Computed values

Crystal & Symmetry & System & Theory & Remark & Theoretical band gap [eV] & experiment \\
\hline
Cd6S2SeTe3 & C2/m & - & TM & - & 0.00 & - \\
AuScSr2S6 & No. 225 & - & DFT-HSE06 & - & 0.00 & - \\
HfTiSSe3 & Pm & - & rev-vdW-DF2 & - & 0.00 & - \\
ordered Al0.5Ga1.5O3 & No. 146 & - & DFT (LDA) & - & 3.37 & Al0.5Ga1.5O3 (alloy, monoclinic beta, C2/m): band gap 5.15 eV (film, XPS energy loss onset) \\
K2PbCl4 (potassium tetrachloroplumbate(II)) & No. 12 & +1.6% (001) biaxial strain & r2SCANh & - & 4.34 & - \\
C46H54Si2 & No. 2 & 2 GPa & HSE06+D3(BJ) & - & 1.62 & - \\
carbon dioxide-III & No. 64 & - & HSE06+D3 & - & 8.33 & - \\
C6H8N10O10 & No. 2 & -0.5% (001) biaxial strain & DD-PBE0 & - & 5.03 & - \\
ordered Ba0.5Sr0.5Bi2O6 & No. 12 & - & DFT-r2SCAN & - & 1.76 & - \\
AuS2TaO7 & No. 63 & - & DFT-r2SCAN & - & 1.69 & - \\
ordered Al0.5Ga1.5Si2O7 & No. 1 & - & DFT-HSE06 & - & 6.14 & - \\
Pb2PtLaSi & No. 107 & +1.2% [110] uniaxial strain & DFT-HSE06 & - & 0.00 & - \\
ordered In0.8Al0.2P0.8Sb0.2 & No. 44 & 1 GPa & DFT-HSE06 & - & 1.10 & - \\
MnUBa2S6 & No. 225 & - & TASK & doubtful: the run may have ended in a false, metastable or unconverged electronic or spin state & 0.52 & - \\
C4H7I2NSe2 & No. 9 & - & DFT-PBEsol & - & 2.17 & - \\
n = 2 Ruddlesden–Popper Ti2Sr3O7 & - & -0.75% (100) biaxial strain & DFT-HSE06 & - & 3.44 & unstrained Ti2Sr3O7 (I4/mmm): band gap 3.44 eV (powder, 295 K, diffuse reflectance) \\
Ti2WZr2C5 & No. 160 & - & DFT-PBEsol & - & 0.00 & - \\
NbTiN & No. 129 & - & mBEEF & - & 0.00 & - \\
Zr3SSe3Te2 & No. 156 & -1.2% (0001) biaxial strain & MS-B86bl & - & 0.00 & - \\
hexagonal Li3Sb & P63/mmc & +2.4% biaxial strain in the (0001) plane & GW (G0W0@PBEsol) & - & 1.19 & Li3Sb (hexagonal, P63/mmc): band gap 1.0 eV (n-type photocathode) \\
RbFeO6I & P312 & at 10 GPa & AM05+U & - & 0.00 & - \\
LaHBrI & P-3m1 & - & GW (G0W0@HSE06) & - & 5.37 & - \\
CdZn2Te3 & No. 36 & - & optB88-vdW & - & 0.91 & - \\
SnHf4S6Se4 & No. 156 & 0.5 GPa & DFT-HSE06 & - & 1.24 & - \\